Simulation summary

formula & space group & measured & functional & remark & result \\
\hline
YCo3Si & I4mm & - & r2SCAN & - & maximum on-site magnetic moment 1.88 μB; saturation magnetisation μ_0M_s 0.00 T; abs(P(E$_{F}$)) 0.00 %; energy of the lowest non-ferromagnetic order relative to the ferromagnetic state -64 meV per magnetic atom \\
Mo2FeB2 & P-6m2 & - & r2SCAN & - & maximum on-site magnetic moment 3.04 μB; saturation magnetisation μ_0M_s 0.00 T; abs(P(E$_{F}$)) 0.00 %; energy of the lowest non-ferromagnetic order relative to the ferromagnetic state -120 meV per magnetic atom \\
Ti3Mn2CuO & Imm2 & - & r2SCAN & the magnetic order is undecided & maximum on-site magnetic moment 3.17 μB; saturation magnetisation μ_0M_s 0.22 T; abs(P(E$_{F}$)) 4 %; energy of the lowest non-ferromagnetic order relative to the ferromagnetic state -18 meV per magnetic atom \\
Ba2LaTi3H3O6 & P4/mmm & - & r2SCAN & - & maximum on-site magnetic moment 0.72 μB; saturation magnetisation μ_0M_s 0.00 T; abs(P(E$_{F}$)) 0.00 %; energy of the lowest non-ferromagnetic order relative to the ferromagnetic state -28 meV per magnetic atom \\
V6SbP & P4222 & - & r2SCAN & the magnetic order is undecided & maximum on-site magnetic moment 0.56 μB; saturation magnetisation μ_0M_s 0.04 T; abs(P(E$_{F}$)) 5 %; energy of the lowest non-ferromagnetic order relative to the ferromagnetic state 2 meV per magnetic atom \\
Mn$_{3}$SiTa$_{2}$ & P6$_{3}$/mmc & - & r2SCAN & - & maximum on-site magnetic moment 2.00 μB; saturation magnetisation μ_0M_s 0.00 T; abs(P(E$_{F}$)) 0.00 %; energy of the lowest non-ferromagnetic order relative to the ferromagnetic state -20.2 meV per magnetic atom \\
AsFe$_{8}$S$_{7}$ & P4mm & - & r2SCAN & - & maximum on-site magnetic moment 2.94 μB; saturation magnetisation μ_0M_s 0.00 T; abs(P(E$_{F}$)) 0.00 % \\
Co2B6O9F3(NO3) & P3 & - & r²SCAN+U+rVV10 & the magnetic order is undecided & maximum on-site magnetic moment 2.65 μB; saturation magnetisation μ_0M_s 0.29 T; energy of the lowest non-ferromagnetic order relative to the ferromagnetic state 0.0 meV per magnetic atom \\
FeNb$_{2}$O$_{7}$ & Cmmm & - & r²SCAN+U+rVV10 & - & maximum on-site magnetic moment 3.02 μB; saturation magnetisation μ_0M_s 0.00 T; energy of the lowest non-ferromagnetic order relative to the ferromagnetic state -8 meV per magnetic atom \\
AsCoRh & Pnma & - & r2SCAN & - & maximum on-site magnetic moment 1.63 μB; saturation magnetisation μ_0M_s 0.00 T; abs(P(E$_{F}$)) 0.00 %; energy of the lowest non-ferromagnetic order relative to the ferromagnetic state -10 meV per magnetic atom \\
CuO$_{2}$ & Pnnm & - & r²SCAN+U & - & maximum on-site magnetic moment 0.61 μB; saturation magnetisation μ_0M_s 0.00 T; energy of the lowest non-ferromagnetic order relative to the ferromagnetic state -46 meV per magnetic atom \\
Al$_{2}$FHMg$_{2}$MnO$_{19}$P$_{4}$V$_{3}$ & P1 & - & r²SCAN+U & the magnetic order is undecided & maximum on-site magnetic moment 3.87 μB; saturation magnetisation μ_0M_s 0.12 T; energy of the lowest non-ferromagnetic order relative to the ferromagnetic state -56 meV per magnetic atom \\
Cu4ZrO4 & P1 & - & r2SCAN & - & maximum on-site magnetic moment 0.60 μB; saturation magnetisation μ_0M_s 0.00 T; abs(P(E$_{F}$)) 0.00 %; energy of the lowest non-ferromagnetic order relative to the ferromagnetic state -43 meV per magnetic atom \\
FeSc2AlO6 & P31m & - & r²SCAN+U & - & maximum on-site magnetic moment 3.82 μB; saturation magnetisation μ_0M_s 0.00 T; energy of the lowest non-ferromagnetic order relative to the ferromagnetic state -205 meV per magnetic atom \\
Ag$_{3}$Cs$_{2}$F$_{12}$Hf & C2 & - & r2SCAN & - & maximum on-site magnetic moment 0.50 μB; saturation magnetisation μ_0M_s 0.00 T; energy of the lowest non-ferromagnetic order relative to the ferromagnetic state -59 meV per magnetic atom \\
LiMnO$_{4}$Ti & P3$_{1}$21 & - & r²SCAN+U & - & maximum on-site magnetic moment 3.36 μB; saturation magnetisation μ_0M_s 0.00 T; energy of the lowest non-ferromagnetic order relative to the ferromagnetic state -47 meV per magnetic atom \\
Cu$_{2}$KO$_{2}$ & Cmcm & - & r²SCAN+U & the magnetic order is undecided & maximum on-site magnetic moment 0.60 μB; saturation magnetisation μ_0M_s 0.16 T; energy of the lowest non-ferromagnetic order relative to the ferromagnetic state -1 meV per magnetic atom \\
Eu$_{2}$Se$_{5}$Y$_{2}$ & C2/m & - & r2SCAN & the magnetic order is undecided & maximum on-site magnetic moment 6.82 μB; saturation magnetisation μ_0M_s 0.61 T; abs(P(E$_{F}$)) 98 %; energy of the lowest non-ferromagnetic order relative to the ferromagnetic state 0.0 meV per magnetic atom \\
Al$_{2}$O$_{5}$Ti$_{3}$ & P$\bar{1}$ & - & r²SCAN+U & the magnetic order is undecided & maximum on-site magnetic moment 1.12 μB; saturation magnetisation μ_0M_s 0.13 T; abs(P(E$_{F}$)) 9 % \\
CaCrO$_{3}$ & Pnma & ordered moment 1.2 μB (perovskite, for Cr, quoted experimental value) & r²SCAN+U & - & maximum on-site magnetic moment 1.63 μB; saturation magnetisation μ_0M_s 0.00 T; energy of the lowest non-ferromagnetic order relative to the ferromagnetic state -27 meV per magnetic atom \\
AlCoNa$_{2}$O$_{4}$ & Pc & - & r2SCAN & - & maximum on-site magnetic moment 2.80 μB; saturation magnetisation μ_0M_s 0.00 T; energy of the lowest non-ferromagnetic order relative to the ferromagnetic state -4 meV per magnetic atom \\
F$_{6}$MoRu & Imma & - & r²SCAN+U & - & maximum on-site magnetic moment 1.72 μB; saturation magnetisation μ_0M_s 0.00 T; energy of the lowest non-ferromagnetic order relative to the ferromagnetic state -4.8 meV per magnetic atom \\
O$_{4}$SnTi$_{2}$ & I4$_{1}$/a & - & r²SCAN+U+rVV10 & - & maximum on-site magnetic moment 0.69 μB; saturation magnetisation μ_0M_s 0.00 T; energy of the lowest non-ferromagnetic order relative to the ferromagnetic state -15 meV per magnetic atom \\
Be$_{2}$Cu$_{3}$O$_{5}$ & P$\bar{4}$m2 & - & r²SCAN+U & - & maximum on-site magnetic moment 0.65 μB; saturation magnetisation μ_0M_s 0.00 T; energy of the lowest non-ferromagnetic order relative to the ferromagnetic state -22 meV per magnetic atom \\